| compound | space group | case | theory | result | experiment |
|---|---|---|---|---|---|
| Cd2SeTe | R3m | - | r²SCAN+SOC | calculated Eg (direct) 0.397 eV | - |
| In2Au3Sn2 | C2/m | - | LDA (VWN) | density of states within about 0.2 eV of the Fermi energy 0.455 states/eV per atom | - |
| Zn7S4Se3 | R3m | - | Stillinger-Weber (force field) | atomic volume 21 Å³/atom | - |
| MoSSe | - | sheet | HSE06@PBE | calculated Eg (direct) 2.260 eV | - |
| Sn2S3Te | C2 | at 1 GPa | r2SCAN meta-GGA | longest S bond length in the first coordination shell 2.422 Å; relative volume change -7.345 % | - |
| Sc3Ga2N5 | C2/m | - | WC | hole effective mass mh* harmonically averaged over directions 0.459 mₑ | - |
| Ba3Mg2Hf3As10 | Amm2 | - | GGA-PBE | density of states within about 0.4 eV of the Fermi energy 0.330 states/eV per atom | - |
| SrTiO3 | P4mm | - | HSEsol | calculated Eg (direct) 3.809 eV | SrTiO3 (perovskite, Pm-3m): smallest direct gap 3.75 eV (ellipsometry) |